Compound & Symmetry & System & Functional & Volume per atom [Å^3/atom] & experiment \\
\hline
rhombohedral Ru$_4$CSi$_3$ & R3 & - & rSCAN & 12.6 & - \\
sudburyite (palladium monoantimonide) & - & - & PBEsol & 20.1 & volume 20.10 Å³/atom (diffraction) \\
hexagonal iron monoantimonide (FeSb) & P6$_3$/mmc & - & MACE-MPA-0 (machine-learned potential) & 17.7 & - \\
hexagonal AuCdSn$_2$ & P-6m2 & P-6m2 order with 75% unlike pairs & PBE & 26.0 & - \\
rhombohedral Sn$_2$PbSi & R3m & - & PBEsol & 32.3 & - \\
orthorhombic HfWO$_5$ & Pmn2$_1$ & at 8 GPa & PBE & 13.9 & - \\
defect chalcopyrite cadmium selenogallate & - & -0.75% biaxial strain in the (110) plane & PBE & 26.7 & unstrained CdGa2Se4 (I-4): volume 25.28 Å³/atom (diffraction) \\
monoclinic CoPdGeSi & Pm & - & LDA & 13.2 & - \\